First-principles data

formula, symmetry, case, observed, functional, remark, result
TaHf₂C₂Si, P3m1, -, -, r²SCAN, -, N(E) within ~0.4 eV of E_F 0.305 states/eV per atom
YCo₃AlSi, P6₃/mmc, -, -, MACE-MPA-0 (machine-learned potential), -, bulk modulus 143 GPa
Ge₄SSe₃, Pm, -, -, rev-vdW-DF2, -, shortest center-to-vertex distance in the Ge coordination polyhedron 2.435 angstrom; first-shell Ge bond distance (max.) 2.601 angstrom
In₂GaAlN₄, P3m1, -, -, PBE0@PBE, -, calculated smallest direct gap 1.775 eV
Mg₆ZnSe₇, R3̄m, -, -, PW91, -, electron effective mass 0.31 mₑ
NiCoPd, P3m1, -, -, SevenNet-0 (machine-learned potential), -, C44 48.87 GPa; Poisson's ratio ν_H in the Hill approximation 0.367; longitudinal wave velocity of the polycrystalline aggregate 5.353 km/s; S-wave velocity of the polycrystalline material 2.452 km/s; Debye temperature (elastic) 353.1 K
TiVI₆, P3̄1m, "+1% uniaxial strain along [0001], other dimensions held", -, LDA, -, net magnetic moment μ 0.31 μB/atom
Zn₂NBr, -, "2D sheet, +2% biaxial strain in its plane", -, GGA-PBE, without LO-TO splitting, highest optical phonon frequency at Γ 587 1/cm
Pb₂SnTiO₆, Pmm2, -, -, LDA, -, harmonic mean of the directional hole effective masses 0.534 mₑ
Y₂TaNbO₈, P2, on the lattice of Sc2TaNbO8, -, GGA-PBEsol, -, avg. NN distance r_NN 1.934 angstrom; Y-site bond length averaged over the 6 nearest neighbours 2.249 angstrom
Te-I, -, -1.6% biaxial strain in the (0001) plane, -, PBE+D3, -, energy difference ΔE with respect to the unstrained lattice 2.800 meV/atom; average in-plane stress (tensile positive) -0.733 GPa
1T-TiSe2, P-3m1, at 1.5 GPa, TiSe2 (P-3m1) at ambient pressure: volume = 21.80 Å³/atom (diffraction), LDA, -, average volume per atom 19.2 Å3/atom